Calculated properties

Zn$_2$GeSe$_3$ in P3m1 by HSE06@PBE => calculated E$_g$ 1.50 eV
Pb3Sn2S5 in C2/m, +3.38% shear strain between [100] and [010] by GGA-PBEsol => E$_{strain}$ 1.547 meV/atom, shear stress σ$_s$ 0.589 GPa
CrTi$_2$HfN$_4$ (chromium titanium hafnium nitride) in Pmmm, -1% biaxial strain in the (001) plane by GGA-PBEsol => net magnetic moment μ 0.22 μB per atom
Sn$_2$Ge$_3$SiN$_8$ in Cm by PET-OMAD-S (machine-learned potential) => formation enthalpy -0.17 eV/atom
Ga$_4$Se$_3$S in P$\bar{6}$m2 by PET-MAD-S 1.6+D3(BJ) (machine-learned potential) => Hill shear modulus 21.02 GPa, VRH Young's modulus 52.72 GPa, elastic stiffness c11 105.1 GPa, elastic stiffness c12 29.16 GPa, elastic stiffness c13 11.03 GPa, elastic stiffness c33 44.25 GPa
Ti$_6$InAlC$_2$ (titanium indium aluminum carbide) in P4/mmm by r²SCAN => formation enthalpy -0.69 eV/atom
simple cubic tin by GGA-PBE => mean atomic volume 29.4 Å3/atom [observed: Sn (I41/amd): volume = 27.05 Å³/atom (diffraction)]
intermetallic Cu$_3$Au$_5$ in I4/mmm, -2.4% uniaxial strain along [110] by WC => calculated E$_g$ 0.00 eV
BaTiO3 in Amm2, +0.75% uniaxial strain along [001] by GGA-PBEsol => mean atomic volume 12.9 Å3/atom [observed: unstrained BaTiO3 (Amm2): volume = 12.87 Å³/atom (diffraction)]
ZrSi$_5$N$_8$ in Pm by HSE06@PBE => calculated direct band gap 4.156 eV
Cd$_2$SnGeO$_6$ in R3 by GGA-PBE => conduction-band effective mass 0.16 mₑ
intermetallic WNi in R$\bar{3}$m by r²SCAN => density of states within about 0.2 eV of the Fermi energy 1.020 states/eV per atom, average electron speed at the Fermi level 4.490 10⁵ m/s
TlAgNiF$_4$ (thallium silver nickel fluoride) in I4mm, on the lattice of TlNaNiF4 by GGA-PBEsol => net magnetic moment μ 0.29 μB per atom
Mn$_3$Ni$_3$Ge$_2$ (manganese nickel germanide) in Amm2 by GGA-PBE => crystallographic density D$_x$ 8.434 g/cc, mean distance to the closest neighbouring atom 2.509 Å, unit-cell parameter a 4.119 Å, unit cell dimension b 5.165 Å, lattice parameter c 8.999 Å, Ni-site bond length averaged over the 12 nearest neighbours 2.567 Å
SnZrS$_3$ (tin zirconium sulfide) in R3m by GGA-PBE => calculated E$_g$ 0.67 eV [observed: SnZrS3 (Pnma): band gap = 1.21 eV (powder, optical measurement)]
ScTeCl, sheet by HSE => calculated E$_g$ 2.98 eV
KSbO$_2$ in R$\bar{3}$m by r²SCAN (remark: doubtful: the gap is so narrow that the bands may be inverted) => conduction-band effective mass 0.38 mₑ
awaruite (FeNi$_3$) by GGA-PBEsol => net magnetic moment μ 1.16 μB per atom [observed: saturation moment per atom = 1.2 μB (Cu3Au type, ordered, approximate)]
YGaAl$_2$N$_4$ (yttrium gallium aluminum nitride) in P$\bar{4}$2m, +1.8% shear strain between [110] and [001] by TPSS => conduction-band effective mass 0.23 mₑ
GeHf2N4 in Pm by PET-OMat-S (machine-learned potential) (remark: without LO-TO splitting) => ω$_{max}$(Γ) 854 cm⁻¹
SnGeSSe in R3m by DFT-LDA => mean atomic volume 22.3 Å3/atom
WV3As4 in P-3m1 by PET-MAD-S 1.6 (machine-learned potential) => elastic stiffness c44 168.8 GPa
SnBi$_2$P$_2$I$_2$ in R3m, at 3 GPa by DFT-LDA => calculated E$_g$ 0.00 eV
SnSi2S in Cm, at 1.5 GPa by rSCAN => density of states within about 0.4 eV of the Fermi energy 0.266 states/eV per atom